DFT results

| crystal | space group | case | functional | remark | result | experiment |
|---|---|---|---|---|---|---|
| InSbSn | F-43m | - | hybrid DFT (HSE06) | - | volume 32 Å³/atom | - |
| La2TiY | Pmmm | - | DFT (PBEsol) | - | lowest optical phonon at the zone centre (negative if imaginary) 60.82 cm⁻¹ | - |
| NiCu3 | Cmmm | - | hybrid DFT (HSE06) | - | density of states within about 0.2 eV of the Fermi level 0.302 states/eV per atom; mean Fermi velocity 7.837 10⁵ m/s | - |
| BaAl2Sn3 | P6/mmm | - | DFT (PBEsol) | doubtful: it relaxed to a cell whose proportions differ from the given one's by over 8% | density of states within about 0.2 eV of the Fermi level 0.510 states/eV per atom; Drude plasma energy (mean over directions) 6.522 eV; Drude plasma energy (in the basal plane) 5.710 eV; Drude plasma energy (along c) 7.899 eV; resistivity times mean free path, ρλ (mean over directions) 11.61 10⁻¹⁶ Ω m²; resistivity times mean free path, ρλ (in the basal plane) 14.25 10⁻¹⁶ Ω m² | - |
| ε-Cu3Sn | Pmmn | - | DFT (r2SCAN) | - | lowest optical phonon at the zone centre (negative if imaginary) 92.98 cm⁻¹ | - |
| Ru5V | Cmmm | - | DFT (LDA) | - | density of states within about 0.2 eV of the Fermi level 1.095 states/eV per atom | - |
| half-Heusler CoGeV | - | - | DFT (PBEsol) | - | mean electron mass 0.38 m_e | - |
| NiSc2Tl | P4/mmm | - | MACE-MPA-0 (machine-learned potential) | - | elastic constant C44 38.72 GPa; Poisson's ratio (Hill average) 0.300; longitudinal speed of sound in a polycrystal 4.067 km/s; transverse speed of sound in a polycrystal 2.174 km/s; elastic Debye temperature 267.7 K | - |
| B4Ta3 | Immm | - | hybrid DFT (HSE06) | - | volume 10 Å³/atom | volume 10.30 Å³/atom (diffraction) |
| AsLaNi | P6_3/mmc | - | OFR2 | - | energy of formation -1.2 eV/atom | - |
| Ge2PbTe3 | Cm | +2% biaxial strain parallel to (001) | DFT (LDA) | - | energy relative to the unstrained cell 4.384 meV/atom; mean in-plane stress, positive in tension 1.250 GPa | - |
| C40 tantalum digermanide | - | pressure: 10 GPa | rVV10 | - | density of states within about 0.2 eV of the Fermi level 0.363 states/eV per atom | - |